Computed values

BaSrZr2O6 (space group Amm2) / DFT-PBEsol / formation energy per atom: -3.40 eV per atom
rutile-type ZrO2 (space group P42/mnm), -1.2% biaxial strain in the (100) plane / DFT-PBE / V/N: 13.0 Å³ per atom; vs experimental value: unstrained ZrO2 (P21/c): volume 11.72 Å³/atom (diffraction)